Formula; Symmetry; Case; Theory; Remark; Result; experiment
ZrTa2C3; Cmcm, orthorhombic; -; DFT (PBEsol); -; E_form -0.77 eV/atom; -
ordered Na0.5Li0.5NbO3; R3, rhombohedral; +1.5% strain applied along the [0001] axis; DFT (PBE); -; volume 11.9 Å3/atom; -
NbWMoSi6; Fmm2; -1.2% biaxial strain in the (001) plane; DFT (PBEsol); -; "density of states N(E) averaged over approximately E_F ± 0.2 eV 0.276 states/eV per atom; elastic strain energy 7.225 meV/atom; avg. in-plane stress (+ = tension) -7.087 GPa"; -
ordered Ga0.5Al0.5Se0.5S0.5; P3m1, trigonal; -; MACE-MPA-0+D3(BJ) (machine-learned potential); -; "arithmetic mean of the Voigt and Reuss shear moduli 22.24 GPa; Hill-averaged Young's modulus 54.61 GPa; C11 101.6 GPa; C12 32.96 GPa; C13 11.80 GPa; C33 34.55 GPa"; -
cubic BAs; F-43m; -; CHGNet 0.3.0 (machine-learned potential); -; volume 14.2 Å3/atom; volume 13.63 Å³/atom (diffraction)
ordered Sc0.5Al0.5N; P-4m2, tetragonal; -; MACE-MPA-0+D3(BJ) (machine-learned potential); -; volume 12.2 Å3/atom; -
Na2LiF3; P-3m1, trigonal; biaxially strained by +2% in the (0001) plane, cell otherwise fixed; PET-OMAD-S (machine-learned potential); without LO-TO splitting; top zone-centre optical mode 469 cm^-1; -
Co3S4 (cobalt(II,III) sulfide); Fd-3m, cubic; -; PET-OMat-S (machine-learned potential); -; E_form -0.45 eV/atom; formation enthalpy -360 kJ/mol, or -0.53 eV/atom (298 K, thermochemical tables)
ScBiGa2O6; R3, rhombohedral; lattice fixed to that of YBiGa2O6; DFT (PBE); -; "mean nearest-neighbour distance 2.038 Å; ⟨d⟩ from the Sc site to its 6 NNs 2.179 Å"; -
MnBi2Te4; R-3m, rhombohedral; biaxially strained by +3% in the (0001) plane, cell otherwise fixed; rev-vdW-DF2; -; calculated band gap E_g 0.47 eV; unstrained MnBi2Te4 (R-3m): band gap 0.17 eV (single crystal, 30 K, infrared interband onset)
Sc3Al2InN6; C2/m; +3% biaxial strain in the (001) plane; DFT (PBEsol); -; "elastic strain energy 24.19 meV/atom; avg. in-plane stress (+ = tension) 11.45 GPa"; -
SnGeSi6; R3m; +2.4% biaxial strain in the (0001) plane; SevenNet-0 (machine-learned potential); without LO-TO splitting; top zone-centre optical mode 401 cm^-1; -
CdHgZnS3; P3m1, trigonal; under biaxial strain of -2.4% in the (0001) plane; Stillinger-Weber (force field); -; volume 22.4 Å3/atom; -
Hg2O (mercurous oxide); Pn-3m, cubic; -; PET-OMAD-S (machine-learned potential); -; volume 22.0 Å3/atom; -
La2TiScO6; R-3, rhombohedral; -; DFT (PBE); -; E_form -3.36 eV/atom; -
ordered GaTe0.5Se0.5; P3m1, trigonal; biaxially strained by +1.6% in the (0001) plane, cell otherwise fixed; PBE+D3(BJ); -; "elastic strain energy 3.908 meV/atom; avg. in-plane stress (+ = tension) 1.529 GPa"; -